Calculated properties

PET-OMAD-S (machine-learned potential) predicts that V3Co7 (space group C2/m) (-0.5% biaxial strain in the (100) plane) has a total energy per atom referenced to zero strain of 0.799 meV per atom and a direction-averaged in-plane stress σ_ip (positive for tension) of -2.401 GPa.
r2SCAN+rVV10 predicts that Ti5S6Te4 (space group P3m1) has a DOS within ~0.4 eV of E_F of 0.456 states/eV per atom.
DD-r2SCANH predicts that Xe (space group Fm-3m) has a calculated minimum direct band gap of 10.07 eV. Experiment gives Xe (fcc, Fm-3m) a band gap of 9.3 eV.
GGA-PBEsol gives AgCu3Sn3 (space group I4mm, No. 107) a formation enthalpy of 0.07 eV/atom.
DFT-LDA predicts that KBa2BiO5 (space group Immm, No. 71) (remark: doubtful: it includes the strain energy of another functional's geometry) has a formation enthalpy of -2.22 eV/atom.
MS-PBEl predicts that Ba3Cr2O8 (space group R-3m, No. 166) (+2.25% (10-10) biaxial strain, out-of-plane dimension fixed) (remark: doubtful: the cells may differ in a second way, such as a distortion that only some of them made, so their differences needn't come from the stated change) has a highest spin moment of any atom of 0.899 μ_B.
rSCAN gives FeRh2Al3 (space group P4/mmm, No. 123) a DOS within ~0.2 eV of E_F of 0.362 states/eV per atom.
rev-vdW-DF2 predicts that ZrSeS4 (space group P2/m, No. 10) has a VRH shear modulus G of 23.52 GPa, an E_Hill of 57.86 GPa and a Poisson's ratio (Hill) of 0.230.
SevenNet-0 (machine-learned potential) gives La8Pd2Se2S3O (space group C2/m, No. 12) an average volume per atom of 26.1 Å³/atom.
HSE06 hybrid DFT gives Li3SbSSe3 (space group R3m, No. 160) a calculated band-gap energy of 3.07 eV.
AM05 predicts that phenacite-type Ge3N4 (+2.4% [1-100]/[11-20] shear strain) (remark: doubtful) has a harmonic mean of the directional hole effective masses of 6.113 m_0.
DFT-LDA gives Cd3Hg4STe6 (space group R3m, No. 160) a calculated band-gap energy of 0.00 eV.
GW (G0W0 from r2SCAN) predicts that Ca3Cu2Cd2P4 (space group P-3m1, No. 164) has a calculated band-gap energy of 0.99 eV.
GGA-PBEsol predicts that Hf4RhCu (space group Cmmm, No. 65) has a formation enthalpy of -0.39 eV/atom.
HSE06 hybrid DFT predicts that wurtzite AlN (+2.25% [11-20]/[1-100] shear strain) has a calculated band-gap energy of 5.61 eV. When unstrained AlN (2H, P63mc) is measured, the band gap is 6.2 eV (direct).
OFR2 predicts that ordered HfIrCoIn0.5Ga0.5 (space group P-4m2, No. 115) (remark: doubtful: it includes the strain energy of another functional's geometry) has a formation enthalpy of -0.49 eV/atom.
PET-OMat-S (machine-learned potential) predicts that In4BAs3Sb2 (space group R3m, No. 160) (+1.5% (11-20) biaxial strain, out-of-plane dimension fixed) has a total energy per atom referenced to zero strain of 4.718 meV per atom and a direction-averaged in-plane stress σ_ip (positive for tension) of 1.699 GPa.
GGA-PBEsol predicts that ordered Si0.5Ge0.125Sn0.375 (space group P3m1, No. 156) (+0.8% isotropic strain within the (0001) plane) has an average volume per atom of 25.8 Å³/atom.
rev-vdW-DF2 predicts that ordered W0.5Mo0.5Se0.75Te1.25 (space group P3m1, No. 156) (-4.5% isotropic strain within the (0001) plane) has a direction-averaged in-plane stress σ_ip (positive for tension) of -9.457 GPa.
r2SCAN meta-GGA gives Cs2InF5 (space group P4/mmm, No. 123) a m_e* of 0.61 m_0.
r2SCAN meta-GGA gives V2Co4PtGeSi4 (space group I4mm, No. 107) (under 2.5 GPa) an a-axis length of 3.789 Å, a lattice parameter c of 19.37 Å, a ρ of 8.568 g/cm³, an average nearest-neighbour interatomic distance of 2.405 Å, a shortest Pt nearest-neighbour distance of 2.664 Å and a largest Pt–ligand distance in the first coordination shell of 2.726 Å.
GGA-PBEsol gives Sc4SeTe2 (space group R-3m, No. 166) (-1% isotropic strain within the (11-20) plane) a DOS within ~0.2 eV of E_F of 1.034 states/eV per atom, a total energy per atom referenced to zero strain of 2.116 meV per atom and a direction-averaged in-plane stress σ_ip (positive for tension) of -1.400 GPa.
r2SCAN+D3(BJ) predicts that ordered HfTaS2.5Se1.5 (space group P3m1, No. 156) (under 3 GPa) has an average volume per atom of 20.4 Å³/atom.
GGA-PBEsol gives LuCoC2 (space group P4/nmm) a c33 of 420.6 GPa, a c44 of 82.88 GPa, a Poisson's ratio (Hill) of 0.272, a longitudinal wave speed c_L in a polycrystal of 5.947 km/s, a transverse sound velocity v_t of the polycrystalline aggregate of 3.329 km/s and a Θ_D (elastic) of 504.4 K. In experiments on LuCoC2 (orthorhombic CeNiC2-type, Amm2), the Debye temperature is 444 K (calorimetric, low temperature specific heat).
r2SCAN meta-GGA predicts that LiMgFeO3 (space group Imm2) (+1.5% uniaxial strain along [001]) has an a-axis length of 2.952 Å, a cell length b of 4.061 Å, a lattice parameter c of 9.055 Å, a ρ of 4.134 g/cm³, an average nearest-neighbour interatomic distance of 2.031 Å and a shortest O nearest-neighbour distance of 2.027 Å.
rev-vdW-DF2 gives 3R-WS2 (space group R3m) (+1% uniaxial strain along [1-100]) an average volume per atom of 18.1 Å³/atom. In the lab, unstrained WS2 (R3m) shows a volume of 17.74 Å³/atom (diffraction).
r2SCAN+rVV10 gives CdGeO2 (space group Cm) a harmonic mean of the directional hole effective masses of 0.811 m_0.
HSE06 hybrid DFT gives Li5SbO5 (space group C2/m, No. 12) a formation enthalpy of -1.97 eV/atom.
MVS gives BaMg2Cd3 (space group P4/mmm, No. 123) a DOS within ~0.2 eV of E_F of 0.455 states/eV per atom.
TASK predicts that ordered Mg0.5Cd0.5GeO2 (space group Pmm2, No. 25) has a strong-absorption onset (α = 10 μm⁻¹) of 2.221 eV, a reflectance R at λ = 589 nm of 20.90 %, a refractive index n (λ = 589 nm) of 2.626, an extinction coefficient κ (λ = 589 nm) of 0.363, a refractive index n (λ = 193 nm) of 1.611 and an extinction coefficient κ (λ = 193 nm) of 1.018.
GGA-PBEsol gives NaAlSiSe4 (space group I-4, No. 82) a m_e* of 0.30 m_0.
GGA-PBEsol predicts that MnTe (space group F-43m, No. 216) (remark: not the ground state) has a DOS within ~0.2 eV of E_F of 0.616 states/eV per atom, a ⟨v_F⟩ of 2.131 10⁵ m/s, a spin polarization near the Fermi level of -55.92 %, a VRH shear modulus G of 10.13 GPa, an E_Hill of 27.52 GPa and a c11 of 40.93 GPa. In the lab, MnTe (F-43m) shows a Young's modulus of 34 GPa (film, nanoindentation on the) and a C11 of 50 GPa (film, Brillouin light scattering).